First-principles data

formula; space group; system; functional; remark; result; experimental value
ordered Sc0.5In0.5N; C2/m, #12; +3% equibiaxial strain in (001); GGA-PBEsol; -; me* 0.15 m_0; -
Ta2O5; Pmmn, #59; -; GGA-PBEsol; -; atomic volume 13.8 Å³/atom; Ta2O5 (Pmmm): volume = 12.73 Å³/atom (diffraction)
TiSiO4; C2, #5; uniaxial strain ε = +3% along [001]; GGA-PBEsol; -; "energy relative to the unstrained structure 3.121 meV atom⁻¹; uniaxial stress (tension positive) 2.322 GPa"; -
VAsBr; -; freestanding sheet, +1% in-plane biaxial strain; GGA-PBE; doubtful: the smearing may have much effect on the result; maximum site-projected spin moment 0.630 μ_B; -
BiSbTe3; R-3m, #166; R-3m atomic arrangement with 33% mixed pairs; PBE+D3(BJ); -; energy difference ΔE with respect to the R-3m arrangement having 0% dissimilar-atom pairs 0.624 meV atom⁻¹; -
CrNi4GeO8; F-43m, #216; -; r²SCAN; -; maximum site-projected spin moment 1.690 μ_B; -
Pb2BiNbO6; P4/mmm; on the lattice of Ba2BiNbO6; GGA-PBE; -; "average nearest-neighbor distance 2.270 Å; Pb-site bond length averaged over the 12 nearest neighbours 3.060 Å"; -
ordered W0.25Mo0.75O3; -; freestanding sheet, +2% in-plane biaxial strain; GGA-PBE; -; calculated electronic band gap 2.00 eV; -